First-principles data

According to r²SCAN, ordered Sc0.4Ga0.2Al0.4N (space group R-3m, #166) (on the lattice of Sc2InAl2N5) has an average electron effective mass of 0.44 m0.
According to PBE, KTi2CP (space group P4mm, #99) (-0.75% biaxial strain in the (110) plane) (remark: doubtful) has a D(E) averaged from about 0.2 eV below to about 0.2 eV above EF of 0.302 states/eV per atom.
At the HSE06 level, rock-salt gallium nitride (space group Fm-3m, #225) shows a calculated lowest direct band-gap energy E_dir of 4.118 eV. In experiments on GaN (P63mc), the band gap is 3.39 eV (bulk).
At the PBE level, Sc2YN3 (space group Immm, #71) (remark: without LO-TO splitting) shows a highest-frequency Γ mode without LO–TO splitting of 534 cm⁻¹.
According to PBEsol, Sn2ZrTiO6 (space group Pmm2) has an average volume per atom of 13.5 Å3/atom.
According to PBE, rock-salt scandium nitride (space group Fm-3m, #225) (-1% biaxial strain in the (001) plane) (remark: without LO-TO splitting) has a highest-frequency Γ mode without LO–TO splitting of 319 cm⁻¹. Experimentally, ScN (Fm-3m) has a highest zone-centre phonon of 340.7 cm⁻¹ (film, spectroscopic ellipsometry).
According to GW (G0W0 from PBE), InBr (indium(I) bromide) (space group Cmcm, #63) (-1% uniaxial strain along [100]) has a calculated band gap Eg of 1.93 eV. As measured, unstrained InBr (Cmcm) has a band gap of 2.13 eV (single crystal, 2 K, wavelength-modulated absorption).
At the PBE+D3(BJ) level, Al2PCl2Br (space group P2/m, #10) (+4.5% shear strain between [001] and [010]) shows an average nearest-neighbor distance of 2.262 Å, a shortest Cl nearest-neighbour distance of 2.118 Å and a longest Cl bond length in the first coordination shell of 2.298 Å.
According to HSEsol, a nanosheet of ordered W0.25Mo0.75O3 (+2% uniaxial strain in its plane, at right angles to a shortest lattice vector) has a calculated lowest direct band-gap energy E_dir of 1.896 eV.
According to PBE, AlBN2 (space group R3m, #160) (+0.5% biaxial strain in the (0001) plane) (remark: without LO-TO splitting) has a highest-frequency Γ mode without LO–TO splitting of 1005 cm⁻¹.
According to PBE, ordered W0.5Mo0.5O3 (space group P2_1, #4) (+1% biaxial strain in the (001) plane) has an average volume per atom of 14.5 Å3/atom.
According to PBE, Ti4ZnGeC2 (space group P-6m2, #187) (+1% biaxial strain in the (10-10) plane) has an average volume per atom of 13.9 Å3/atom.
At the PBE level, HfGeO4 (space group Pmmn) shows an average electron effective mass of 0.36 m0.
According to r²SCAN, MoNi (space group P4/mmm, #123) (+0.8% biaxial strain in the (001) plane) has an average volume per atom of 13.0 Å3/atom.
At the SevenNet-l3i5 (machine-learned potential) level, cubic cesium lead bromide (-0.8% uniaxial strain along [111]) shows a lowest optical-branch frequency at the BZ center (negative for an imaginary mode) of 13.19 cm⁻¹.
At the MACE-MPA-0 (machine-learned potential) level, rhombohedral lanthanum aluminate (space group R-3c, #167) (+2.4% uniaxial strain along [1-100]) shows a strain energy of 5.454 meV per atom and a uniaxial normal stress (compression negative) of 6.550 GPa.
At the MACE-MPA-0 (machine-learned potential) level, InSbTe4 (space group Cmmm, #65) (remark: without LO-TO splitting) shows a highest-frequency Γ mode without LO–TO splitting of 136 cm⁻¹.
At the PET-OMAD-S (machine-learned potential) level, Ni2NCl (space group P-4m2) shows an average volume per atom of 12.6 Å3/atom.
At the PBE+D3(BJ) level, ordered W0.5Mo0.5S1.5Se0.5 (space group P3m1, #156) (-2.25% biaxial strain in the (0001) plane) shows an out-of-plane strain normal to (0001) of 0.804 %.
According to PBEsol, hcp Li (space group P63/mmc) has an in-plane ρ0 × λ (⊥ c) of 9.790 10⁻¹⁶ Ω m², a product of resistivity and electron mean free path along the c direction of 9.333 10⁻¹⁶ Ω m², a Poisson's ratio (Voigt–Reuss–Hill average) of 0.352, a polycrystalline longitudinal sound velocity of 5.868 km/s, a transverse acoustic velocity vT in polycrystalline form of 2.806 km/s and a Debye temperature from elastic constants of 345.8 K. In experiments on it, the Debye temperature is 355 K (hcp, calorimetric, low-temperature limit). In experiments on Li (Im-3m), the longitudinal speed of sound is 6.033 km/s. In experiments on Li (bcc, Im-3m), the Poisson's ratio is 0.36 (298 K). In experiments on Li (cubic, Im-3m), the transverse speed of sound is 2.706 km/s (0 K).
At the PBE level, CuAu-ordered GaAlAs2 (space group P-4m2) shows a calculated lowest direct band-gap energy E_dir of 0.849 eV.
At the rev-vdW-DF2 level, Mg3GeO4 (space group Cm, #8) (-1.5% biaxial strain in the (010) plane) shows an average volume per atom of 10.6 Å3/atom.
At the LDA level, titanium dioxide-B (+1.5% biaxial strain in the (001) plane) shows a strain energy of 6.079 meV per atom and an average in-plane stress (tensile positive) of 5.611 GPa.
According to HSE06@PBE, AuAlCl4 (space group C2/m, #12) (at 2 GPa) has a calculated lowest direct band-gap energy E_dir of 3.237 eV.